Simulation summary

| Formula | Symmetry | System | Functional | Result | experimental value |
|---|---|---|---|---|---|
| SrCO3 | R3m | -0.75% uniaxial strain along [0001] | SevenNet-0 (machine-learned potential) | V/N 13.4 Å³/atom | unstrained SrCO3 (Pnma): volume 12.76 Å³/atom (diffraction) |
| InAlN2 | P3m1 | -1.6% uniaxial strain along [1-100] | PET-MAD-S 1.6 (machine-learned potential) | mean phonon thermal conductivity κph at a temperature of 300 K 97.78 W/(m·K); κL (⊥ c, 300 K) 108.3 W/(m·K); lattice thermal conductivity parallel to c (300 K) 76.73 W/(m·K); isotropic average of the lattice thermal conductivity tensor at 300 K in the absence of isotopic disorder 99.00 W/(m·K) | - |